Simulation summary

compound, symmetry, system, method, remark, computed VBM–CBM gap [eV], observed
Bi1 Sb1 Sn1 Te4, R3m, -, rVV10, -, 0.2, -
Ni1 Pt1 Si1, F-43m, "(1 1 0) face, 5.8-Å-thick slab", PBEsol, -, 0.0, "bulk Ni1 Pt1 Si1 (P-62m): band gap 0 eV (metallic, no gap)"
magnesium germanium nitride, P3m1, "(11-20) face, 4.8-Å-thick slab", PBEsol, -, 0.9, "MgGeN2 (Pna21): band gap 4.28 eV (film, optical transmittance)"
wurtzite aluminum arsenide, P63mc, -, revPBE, -, 1.9, "AlAs (cubic, F-43m): band gap 2.16 eV (indirect)"
alpha-quartz germanium oxide, -, -, PBEsol+SOC, -, 3.4, "band gap 6.6 eV (hexagonal, quartz type)"
S3 Se3 Sn2 Zr1, -, 2D sheet, HSE03, -, 1.0, -
calcium chromate, I41/amd, "(1 1 0) face, 5.2-Å-thick slab", B3LYP, doubtful, 4.3, -
α-molybdic oxide, -, "2D sheet, layer count 1", optB88-vdW, -, 1.7, bulk MoO3 (Pnma): band gap 2.9 eV (crystalline)
Bi1 Mg1 N4 Sb1 Zn1, I-4m2, -, PBEsol, -, 0.0, -
As2 Hf3 S3, P-62m, "(10-10) face, 12.3-Å-thick slab", PBE, -, 0.0, -
HfO2, P42/nmc, -, HSE06@PBE, -, 6.5, HfO2 (amorphous): band gap 5.7 eV (electron energy loss spectroscopy)
gold, -, "(111)-oriented slab, thickness ≈ 7 Å, Ag substituted for the outermost Au", LDA, -, 0.0, -
Ge1 Sb2 Se4, R3m, "2D sheet, layer count 1", HSE06, -, 0.3, -
WMo, Cmmm, "(010) surface, 6.8 Å film", PBE, -, 0.0, -
As2 Ba1 Ga2, P21/c, -, PBE+D4, -, 1.2, -
Ge1 Si3, R3m, -, HSE06@PBE, -, 1.1, -
lithium tetraselenophosphate, I-42m, "(1 0 0) face, 8.9-Å-thick slab", RPBE+D3, -, 1.3, -
C1 N4 Zr5, I4/mmm, "(1 1 0) face, 9.2-Å-thick slab", LDA, -, 0.0, -
scandium aluminate, C2/m, "(0 0 1) face, 19.2-Å-thick slab", RPBE, -, 3.8, -
C1 Ge4 Si14 Sn1, P1, -, HSE06, -, 0.9, -
yttrium orthoaluminate, R-3c, "(11-20) face, 5.3-Å-thick slab", r²SCAN, -, 4.6, -
MgSiN2, P3m1, -, LDA, -, 1.6, "MgSiN2 (wurtzite-type superstructure, orthorhombic, Pna21): band gap 5.6 eV (powder, X-ray absorption and emission spectroscopy)"
C5 Si3, P-43m, -, GW (G0W0 from PBE), -, 2.0, -
tantalum(V) oxide, Pmmn, "(0 1 0) face, 13.1-Å-thick slab", PBE, -, 1.2, Ta2O5 (phase not stated): band gap 4.0 eV (n-type)